Calculated properties

| Compound | Space group | System | Method | Remark | Result | experiment |
|---|---|---|---|---|---|---|
| divanadium carbide | P3̄m1, trigonal | - | PET-OMAD-S (machine-learned potential) | - | volume per atom 11 Å³/atom | V2C (Pbcn): volume 10.99 Å³/atom (diffraction) |
| vacancy-ordered double perovskite cesium hexachloroplumbate(IV) | Fm3̄m, cubic | +0.75% uniaxial deformation along [111] | PBE+D3(BJ) | - | effective mass of electrons 0.64 mₑ | - |
| Al₂PtMn₆ | P6̄2m, hexagonal | - | PET-OMat-S (machine-learned potential) | without LO-TO splitting | top zone-centre optical mode 344 cm-1 | - |
| AlScN₂ | R3̄m, rhombohedral | - | AM05 | - | theoretical bandgap energy 0.4 eV | - |
| In₄N₃Sb | P3m1, trigonal | - | PBEsol | - | electronic DOS in a window of about ±0.2 eV centered on the Fermi energy 0.207 states/eV per atom | - |
| WSSe | - | sheet | PBEsol | - | conduction band minimum below the vacuum level 3.7 eV | - |
| CoPd5I2 | - | sheet | PBEsol | - | electronic DOS in a window of about ±0.2 eV centered on the Fermi energy 1.213 states/eV per atom; spin polarization near the Fermi level -61.62 %; maximum spin magnetic moment on a single atom 2.305 μB | - |
| Sn₂SrCaSe₆ | P4/mmm, tetragonal | - | vdW-DF | doubtful: it includes the strain energy of another functional's geometry | E − E(Imm2) 264.0 meV/atom | - |
| B₂AsSb | R3m, rhombohedral | - | PBEsol | - | volume per atom 16 Å³/atom | - |
| TlAlPAs | P3m1 | on the lattice of InAlPAs | PBE | without LO-TO splitting | top zone-centre optical mode 381 cm-1 | - |
| Ga₂BaSi₂O₈ | P3̄, trigonal | - | SevenNet-l3i5 (machine-learned potential) | - | Hill-averaged shear modulus GH 31.37 GPa; VRH Young's modulus 83.12 GPa; C11 140.2 GPa; C12 66.66 GPa; C13 49.70 GPa; C33 109.4 GPa | - |
| As₄P₃I₃ | - | sheet, +1% equibiaxial in-plane strain | r²SCAN | doubtful | ionization energy 5.6 eV | - |
| TiSiC₂ | P6₃mc, hexagonal | - | PBEsol | - | effective mass of electrons 0.35 mₑ | - |
| Pb₄C₃Ge | P4̄m2, tetragonal | - | PBEsol | - | volumetric mass density 9.064 g/cm^3; average nearest-neighbour interatomic distance 2.365 Å; a-axis length 3.840 Å; c-axis length 11.65 Å; average first-shell bond length around the Pb site 2.319 Å | - |
| D023 zirconium trialuminide | - | +2% biaxial (001) strain at constant perpendicular cell length | r²SCAN | - | electronic DOS in a window of about ±0.2 eV centered on the Fermi energy 0.267 states/eV per atom; strain-induced change in total energy 12.04 meV/atom; average in-plane stress (tensile positive) 5.267 GPa | - |
| InBN₂ | R3, rhombohedral | pressurized to 2.5 GPa | PBE+D3(BJ) | - | electronic DOS in a window of about ±0.4 eV centered on the Fermi energy 0.062 states/eV per atom | - |